Simulation summary

revPBE run on hexagonal Ru5Ni (space group P-6m2) finished: computed band gap E_g = 0.00 eV
GGA-PBEsol run on rhombohedral NaLiNb2O6 (space group R3) finished: a-axis length = 5.330 angstrom, c = 13.80 angstrom, ρ = 4.574 g/cm3, nearest-neighbor distance averaged over all atoms = 1.955 angstrom
r²SCAN run on wurtzite CuCl (space group P6_3mc) finished: atomic volume = 19.2 Å3/atom; vs measured: volume = 21.25 Å³/atom (diffraction)
GGA-PBE run on cubic Laves phase ZrMn2 finished: average DOS within approximately ±0.2 eV of the Fermi level = 1.078 states/eV per atom, spin polarization near E_F = 41.83 %, maximum local spin moment = 0.926 μB
rev-vdW-DF2 run on rhombohedral B6N5As (space group R32) finished: enthalpy of formation = -0.72 eV per atom
DFT-LDA run on monoclinic CSiO4 (space group P2_1) finished: electron effective mass m* = 0.59 m_0
SCAN run on TaVP2 (space group Imm2) (remark: doubtful: it includes the strain energy of another functional's geometry) finished: enthalpy of formation = -0.87 eV per atom
GGA-PBEsol run on NaBiTiSnO6 (space group R3) finished: atomic volume = 12.2 Å3/atom
GGA-PBE run on RbWN2F (space group P4/mmm) finished: enthalpy of formation = -0.70 eV per atom
DFT-LDA run on orthorhombic SiC (space group Pmm2), ε_biax = +4.5% in the (100) plane finished: average DOS within approximately ±0.4 eV of the Fermi level = 0.188 states/eV per atom
PBE0@PBE run on tetragonal Pb2AlTaO6 (space group P4/mmm) finished: computed lowest direct bandgap = 3.527 eV
GGA-PBE run on TiZrNTe2, sheet, -0.75% biaxial strain in its plane (remark: doubtful) finished: E_vac − E_F = 4.26 eV
PET-MAD-S 1.6 (machine-learned potential) run on cubic LaAlO3 (space group Pm-3m), ε_biax = +1% in the (001) plane finished: strain energy per atom = 2.505 meV/atom, ⟨σ_∥⟩ (tension positive) = 3.635 GPa
PBE0@PBE run on orthorhombic SnWO5 (space group Pmn2_1), ε_[001] = -3.6%, uniaxial finished: computed lowest direct bandgap = 3.508 eV
rev-vdW-DF2 run on Mo3SSe2Te3, sheet finished: enthalpy of formation = -0.29 eV per atom
GGA-PBEsol run on Ga4P3As (space group Amm2) finished: enthalpy of formation = -0.37 eV per atom